DFT results

* Ni1 Te2 V1(010) [Pmna]: r2SCAN work function Φ 4.67 eV
* Sb2 Si1 Te4 [R-3m]: the study of doping limits (r2SCAN+rVV10, against HSE06's band edges) n-type doping limit below the CBM 0.824 eV, E_F − E_V at the p-type doping limit 0.56 eV
* magnesium acetylide (MgC2) [Pmn2_1], without spin polarization: r2SCAN+rVV10 formation enthalpy 0.31 eV per atom [measured: MgC2 (P42/mnm): formation enthalpy 87.85 kJ/mol (quoted from the NIST-JANAF tables)]
* Cu1 Hf3 O1 [Cmcm]: r2SCAN formation enthalpy -1.21 eV per atom
* Fe2Ga2Se5 [P-3m1]: r2SCAN+rVV10 atomic volume 22.0 Å³ per atom
* O5 Ti2 Tl2 [C2/m]: r2SCAN crystallographic density D_x 6.65 g/cc, energy above the convex hull of competing phases 38 meV per atom, cohesive energy per atom 5.54 eV per atom
* Al1 Au1 Zr1 [Pnma]: r2SCAN formation enthalpy -0.69 eV per atom
* C1 Co2 La32 Ni22 Rh8 [Fmm2], without spin polarization: r2SCAN formation enthalpy -0.37 eV per atom
* Cu2 Hg1 S1 Se3 Si1(110) [Cm]: r2SCAN (remark: about 0.3 eV more on a face of like energy; a learned potential puts a cut that couldn't be used 0.11 J/m² lower) electron affinity at the semilocal level 4.49 eV, ionisation potential from a semi-local functional 4.86 eV
* O4 Pb1 Sr3 [Pmn2_1]: the RPA on the rivals' mixture (on r2SCAN's orbitals) RPA energy relative to competing phases 8 meV per atom
* ErMn2Ge2 [I4/mmm], (103) surface: RPBE (remark: on (103), next to Er, Ge and Mn) E_ads(dissociated H2, adjacent fragments, RPBE) 0.08 eV
* Ca8Ti8Te7SO48 [P312]: r2SCANh calculated E_gap with SO coupling 3.80 eV, crystallographic density D_x 4.41 g/cc, energy above the convex hull of competing phases 56 meV per atom